DFT results

When manganese tungstate (P2/c) is calculated with r²SCAN0, the Mn spin moment is 4.23 Bohr magnetons. Experimentally, MnWO4 (P2/c) has an ordered moment of 4.6 μB (for Mn, at a low temperature, by neutron powder diffraction, on a polycrystal).
We ran B3LYP on Mn5Si3O12 (Ia-3d) and found that its Mn spin moment is 4.38 Bohr magnetons.
When Mn2SrAs2 (P-3m1) is calculated with r²SCANh, the Mn spin moment is 4.26 Bohr magnetons. In the lab, it shows an ordered moment of 3.6 μB (trigonal CaAl2Si2-type, for Mn, neutron diffraction).
When TbMnO3 (Pnma) is calculated with HSE (remark: 4f moments left out), the Mn spin moment is 3.27 Bohr magnetons. Experimentally, TbMnO3 (Pnma) has an ordered moment of 3.95 μB (for Mn, the largest moment in an elliptical cycloid, at 12 K, by neutron diffraction, on a powder).
We ran vdW-DF-cx on AlB2-type manganese diboride (P6/mmm) and found that its Mn spin moment is 2.17 Bohr magnetons. In experiments on it, the ordered moment is 2.6 μB (for Mn, 77 K).
We ran B3LYP on orthopyroxene-type manganese metagermanate and found that its Mn spin moment is 4.21 Bohr magnetons. Experiment gives it an ordered moment of 4.04 μB (orthopyroxene (enstatite type), for Mn, 4.2 K, second Mn sublattice, neutron diffraction).
When Heusler GaVMn2 is calculated with GGA-PBEsol, the Mn spin moment is 1.28 Bohr magnetons and the V spin moment is 0.62 Bohr magnetons. As measured, it has an ordered moment of 1.28 μB (for Mn, with roughly 8% anti-site disorder, at 6 K, by neutron diffraction) and an ordered moment of 0.71 μB (for V, 295 K, neutron diffraction at room temperature).
We ran BLYP on Mn3Sn (P63/mmc) and found that its Mn spin moment is 2.86 Bohr magnetons. In the lab, it shows an ordered moment of 2.54 μB (single crystal, for Mn, single-crystal neutron diffraction at 300 K).
We ran GGA-PBE on Heusler MnRu2Si (Fm-3m) and found that its Mn spin moment is 2.94 Bohr magnetons.
When alpha-manganese sulfide (Fm-3m) is calculated with vdW-DF2, the Mn spin moment is 4.18 Bohr magnetons. Experiment gives MnS (Fm-3m) an ordered moment of 4.54 μB (powder, for Mn, 4.2 K, neutron diffraction).
When Heusler SnMnPd2 is calculated with vdW-DF-cx, the Mn spin moment is 3.89 Bohr magnetons. Experimentally, SnMnPd2 (Fm-3m) has an ordered moment of 4.2 μB (for Mn).
We ran BEEF-vdW on Mn2BaSb2 (I4/mmm) and found that its Mn spin moment is 3.93 Bohr magnetons. In experiments on Mn2BaSb2 (I4/mmm), the ordered moment is 3.83 μB (tetragonal ThCr2Si2-type, single crystal, for Mn, 6 K, single-crystal neutron diffraction).
When pyrite-type manganese diselenide is calculated with BLYP, the Mn spin moment is 4.13 Bohr magnetons. Experiment gives MnSe2 (Pa-3) an ordered moment of 5 μB (cubic, for Mn, 4.2 K).
We ran B3LYP on manganese aluminate spinel and found that its Mn spin moment is 4.01 Bohr magnetons. Experimentally, MnAl2O4 (Fd-3m) has an ordered moment of 3.3 μB (spinel, for Mn, neutron diffraction).
When L12 Mn3Ir (Pm-3m) is calculated with HSEsol, the Mn spin moment is 4.17 Bohr magnetons. When it is measured, the ordered moment is 2.6 μB (L12 (AuCu3 type), for Mn).
When zinc manganite (I41/amd) is calculated with r²SCAN+D4, the Mn spin moment is 3.24 Bohr magnetons.